Compound; Space group; System; Theory; Calculated direct gap E_g,dir [eV]; measured
InGaPAs; Cm; biaxially strained by -1.5% in the (001) plane; PBEsol+D3; 0.467; -
ZrHfO4; P21; -; DFT (LDA); 3.741; -
gallium selenide (GaSe); -; freestanding sheet, at the lattice parameters of GaS; HSE06@PBE; 3.599; -
C2Si; P3m1; -; HSE06@PBE; 4.051; -
YGaAlN3; Cm; -; HSE06@PBE; 3.778; -
SrAl2HfO6; P4/mmm; pressure: 1.5 GPa; PBE0@PBE; 5.325; -
manganese phosphorus trisulfide (MnPS3); C2/m; -; MS2; 1.722; optical gap 2.94 eV (with localised transitions between d levels at lower energies, at 5 K)
ScInN2; P3m1; biaxially strained by +1.2% in the (0001) plane; DFT-PBE; 1.342; -
Ge5SiP6; -; freestanding sheet; HSE06+D3(BJ); 2.572; -
1T-SnSSe; -; biaxially strained by +1.6% in the (0001) plane, cell otherwise fixed; DFT-PBEsol; 0.847; -
Pb2AsTaS6; C2/m; -; PBE0; 1.771; -
GeWO5; I4mm; -; HSE06@PBE; 4.138; -
6H-silicon carbide; -; under +5.4% shear between [11-20] and [0001]; HSE06@PBE; 4.063; unstrained SiC (cubic, F-43m): smallest direct gap 6.0 eV (300 K)
ScGaGeSiO7; P1; -3% biaxial strain in the (001) plane; DFT-HSE06; 5.946; -
aluminum nitride (AlN); F-43m; -; GW (G0W0 from PBE); 5.587; AlN (F-43m): smallest direct gap 5.93 eV (film, spectroscopic ellipsometry)
stishovite (silica); -; -; HSEsol; 7.439; optical gap 8.75 eV (single crystal, 290 K, optical absorption threshold)